Simulation summary

DFT (PBE) run on ordered GeTe0.5Se0.5, two-dimensional crystal finished: ΔEf = -0.1 eV atom⁻¹
DFT (PBEsol) run on NaLiSb2Se4 in No. 8 finished: ΔEf = -0.6 eV atom⁻¹
WC run on C15 MgCu2 finished: ΔEf = -0.2 eV atom⁻¹ [measured: formation enthalpy = -34.79 kJ/mol, or -0.1202 eV/atom (powder, solution calorimetry in liquid aluminium)]
PBEsol+D3 run on LiCaN in Pnma (remark: doubtful: it includes the strain energy of another functional's geometry) finished: ΔEf = -0.8 eV atom⁻¹ [measured: formation enthalpy = -217 kJ/mol (powder, high-temperature oxide melt drop solution calorimetry)]
DFT (PBEsol) run on Zr3GeO8 in No. 10 finished: ΔEf = -3.0 eV atom⁻¹
revPBE+D3(BJ) run on Mg3Zn2HgO6 in No. 5 (remark: doubtful: it includes the strain energy of another functional's geometry) finished: ΔEf = -1.8 eV atom⁻¹
MACE-MPA-0 (machine-learned potential) run on GeSi5 in No. 44 finished: ΔEf = 0.0 eV atom⁻¹
r2SCAN meta-GGA run on Al5SbP2As2 in No. 1 (remark: doubtful: it includes the strain energy of another functional's geometry) finished: ΔEf = -0.6 eV atom⁻¹